Computed values

Crystal & Space group & Case & Theory & Remark & Computed minimum direct band gap [eV] & measured \\
\hline
ordered RuGe0.5Si0.5 & #4 & - & HSEsol & doubtful: the step to a band edge, which was taken from another method's bands, may not hold here & 0.778 & RuGe0.5Si0.5 (alloy, P213): band gap = 0.2 eV (electrical transport) \\
ordered MoSSe0.5Te0.5 & #156 & +2% [11-20] uniaxial strain & HSE06 & - & 0.814 & - \\
Bi2S3 & - & nanosheet, lattice parameters set to Bi2Se3 values & LDA & - & 1.209 & - \\
CuAu-ordered GaSb0.5As0.5 & - & - & B3LYP & - & 0.904 & GaSb0.5As0.5 (alloy, F-43m): band gap = 0.81 eV \\
α-quartz O2Si & - & ε_biax = -0.75% in the (11-20) plane & HSE03 & - & 7.774 & unstrained O2Si (P42/mnm): optical gap = 8.75 eV (single crystal, 290 K, optical absorption threshold) \\
wurtzite MgTe & - & under 3 GPa & HSE06 & - & 3.497 & MgTe (β, wurtzite, P63mc) at ambient pressure: band gap = 3.49 eV (direct) \\
B3NP2 & #156 & +0.75% [11-20] uniaxial strain & PBE & - & 0.483 & - \\
stannite Cu2S4SiZn & - & - & PBEsol0 & - & 3.353 & Cu2S4SiZn (wurtz-stannite, Pmn21): smallest direct gap = 3.32 eV (300 K) \\
MgHgW2O8 & P2 & - & PBEsol & - & 2.546 & - \\
alpha-SnSe & Pnma & -1.6% biaxial strain in the (100) plane & rev-vdW-DF2 & - & 0.576 & unstrained SnSe (orthorhombic, Pnma): smallest direct gap = 1.2 eV (300 K) \\
ordered GeS0.5Te0.5 & #8 & under 6 GPa & WC & - & 0.248 & - \\
CdSSe2Zn2 & #156 & under 1 GPa & HSE06@PBE & - & 2.280 & - \\
NbO8ScSi2 & #119 & lattice parameters set to LuSi2NbO8 values & HSE06 & - & 4.323 & - \\
KO6ScZr2 & #38 & - & PBE0 & - & 6.400 & - \\
Bi3V3N8 & Pm & -1.6% uniaxial strain along [100] & PBE & - & 0.735 & - \\
Pb2HfTiO6 & P4mm & -1% biaxial strain in the (001) plane & PBEsol & - & 2.687 & - \\